Compound & Space group & System & Theory & Remark & Result & measured \\
\hline
Co3NiS6 & R-3 & - & DFT (r2SCAN) & - & volume 15 Å³/atom & - \\
RuTiO3 & R3c, No. 161 & - & DFT (PBEsol) & - & mean electron mass 0.88 m_e & - \\
chalcopyrite ZnSiAs2 & - & ε_biax = -2.4% in the (110) plane & GW (G0W0@HSE06) & - & calculated smallest direct gap 1.577 eV & unstrained ZnSiAs2 (chalcopyrite, I-42d): smallest direct gap = 2.13 eV (298 K) \\
Cu2Gd2S5 & P4_2/m, No. 84 & - & DFT (r2SCAN) & - & energy of formation -1.3 eV/atom & - \\
C8H18N4O6 & P2_1/c, No. 14 & at p = 1 GPa & r²SCAN+rVV10 & - & volume 8 Å³/atom & C8H18N4O6 (P21/c) at ambient pressure: volume = 8.67 Å³/atom (100 K, diffraction) \\
B8P6SbAs & Amm2, No. 38 & - & hybrid DFT (HSE06) & - & calculated smallest direct gap 1.839 eV; hole mass (harmonic mean over directions) 0.276 m_e & - \\
SnNi5Mg & P4/mmm, No. 123 & - & PET-OMat-S (machine-learned potential) & - & energy of formation 0.0 eV/atom & - \\
NbCu3S4 & I-42m, No. 121 & in the Cu3NbSe4 lattice & DFT (PBEsol) & - & calculated smallest direct gap 0.493 eV & - \\
Pt6NiFe & I4/mmm, No. 139 & - & DFT-LDA & doubtful: it includes the strain energy of another functional's geometry & energy of formation -0.1 eV/atom & - \\
VPd7Ge2 & I4/mmm & - & DFT (r2SCAN) & - & density of states within about 0.2 eV of the Fermi level 0.454 states/eV per atom; spin polarisation near the Fermi level 29.27 %; largest spin moment on one atom 1.773 μB & - \\
PbZrBaO5 & C2/c, No. 15 & - & DFT (r2SCAN) & - & density 6.397 g/cm³; mean distance to the nearest neighbour 2.137 Å; lattice constant a 7.319 Å; lattice constant b 10.05 Å; lattice constant c 7.850 Å; β of the conventional cell 112.0 ° & - \\
MnN & I4/mmm, No. 139 & ε_biax = +2% in the (001) plane & DFT-LDA & - & net moment 0.0 μB/atom & - \\